First-principles data

| formula | symmetry | case | theory | remark | result | experiment |
|---|---|---|---|---|---|---|
| Cu$_3$Co | Fm-3m | (110) slab, 4.1 Å thick film | EAM (force field) | - | γ$_{surf}$ 1.58 J/m² | - |
| Ni2Au2In3Sn3 | P3m1 | Ga substituting for Sn (site 3 of 3), 16.7% Ga | PBE | - | density of states N(E) averaged over approximately E$_F$ ± 0.4 eV 0.356 states/eV per atom | - |
| Ag | - | (0001) slab, film thickness ~7 Å | PBE+D4 | - | density of states N(E) averaged over approximately E$_F$ ± 0.2 eV 0.293 states/eV per atom | - |
| Sn$_2$HfS$_4$Se$_2$ | P3m1 | - | PBE | - | theoretical maximum bandgap in the neighbourhood of the Fermi energy 0.669 eV; theoretical E$_{LUMO}$ − E$_{HOMO}$ 0.669 eV | - |
| SnSi$_5$C$_6$ | P31m | - | SevenNet-l3i5 (machine-learned potential) | without LO-TO splitting | ω$_{max}$(Γ) 791 cm⁻¹ | - |
| Sn$_2$CGe | R3m | (11-20) slab, 3.9 Å thick film | PBEsol | - | γ$_{surf}$ 0.56 J/m² | - |
| PdNiSi2 | Pmc21 | (010) surface, 5.9 Å film | PBE | - | work function Φ 4.26 eV | - |
| ilmenite-type LiNbO3 | R-3 | (0001) surface, 9.4 Å film | PBEsol | - | nearest-neighbor distance averaged over all atoms 1.915 Å; film thickness (nucleus to nucleus) 7.704 Å; minimum interatomic distance 1.882 Å | - |
| Na$_3$Cl$_2$Br | P-6m2 | neutral copper in an interstitial position (Cu$_{\mathrm{i}}$), 24 atoms per supercell, pure elements as reference | PBEsol | - | defect formation enthalpy ΔH$_f$ 3.83 eV | - |
| chalcopyrite InAgTe$_2$ | - | - | LDA | - | B$_0$ 50 GPa | bulk modulus 34.01 GPa (powder) |
| ZnMgSi$_2$O$_6$ | Cm | - | PBEsol | - | average volume per atom 10.2 A^3/atom | - |
| Zn2Sn3O8 | P63mc | neutral Zn vacancy (4-fold site), 26-atom cell | PW91 | - | net spin magnetic moment per cell 1.998 μ_B; highest spin moment of any atom 0.264 μ_B | - |
| RuCo3Si4 | R3 | - | PBE | - | a-axis length 6.384 Å; c 7.872 Å | - |
| ordered Zr$_{0.5}$Ti$_{0.5}$Se$_2$ | P2/m | - | PBE+D3(BJ) | - | a-axis length 5.911 Å; lattice parameter b 3.609 Å; c 6.257 Å; mass per unit volume 5.659 g/cm^3; nearest-neighbor distance averaged over all atoms 2.585 Å; angle between the a and c axes of the conventional cell 90.08 degrees | - |
| WCu$_2$S$_2$Se$_2$ | Fmm2 | - | LDA | doubtful | electron effective mass 1.07 m₀ | - |
| Mg$_2$AsCl | R3m | (11-20) slab, 8.7 Å thick film | HSE06 | - | IP 5.71 eV | - |